Formula  Space group  System  Functional  Result  observed
ordered MgAl1.5In1.5  C222, orthorhombic  -  DFT-HSE06  DOS near EF (about ±0.4 eV) 0.344 states/eV per atom; highest Γ-point phonon frequency of the simulation cell 233.2 1/cm; MgIn3–MgAl3 mixing energy (I4/mmm endmembers as reference) 66.47 meV atom⁻¹  -
ordered Cd0.8Hg0.2S0.8Te0.2  I-4m2, tetragonal  -  PET-MAD-S 1.6 (machine-learned potential)  lowest Γ-point phonon frequency excluding acoustic modes (imaginary reported as negative) 26.44 1/cm; directionally averaged lattice thermal conductivity κL at room temperature 1.669 W/m-K; lattice thermal conductivity κ⊥ (normal to c) at room temperature 2.005 W/m-K; isotropic average of the lattice thermal conductivity tensor at room temperature in the absence of isotopic disorder 1.690 W/m-K  -
Al2GaN3  Immm, orthorhombic  -  GW (G0W0 from r2SCAN)  calculated direct band gap 4.528 eV  Al2GaN3 (alloy, P63mc): band gap 4.87 eV (film, optical transmittance and reflectance)
Cu3LiNi8  P-3m1, trigonal  -  DFT-HSE06  calculated band gap 0.00 eV  -
WTi3C4  Amm2  -  PET-OMAD-S (machine-learned potential)  bulk modulus B 182 GPa  -
ordered Mg0.25Hg0.25Zn0.25Cd0.25Te  Cm, monoclinic  biaxially strained by -3% in the (010) plane  DD-PBE0  calculated direct band gap 1.292 eV  -
Al2PtMo  P4/mmm, tetragonal  biaxially strained by -1% in the (001) plane  DFT-r2SCAN  atomic volume 14.6 Å³ per atom  -
SnRuNb6  Pm-3, cubic  -  r2SCAN+SOC  DOS near EF (about ±0.2 eV) 0.795 states/eV per atom  -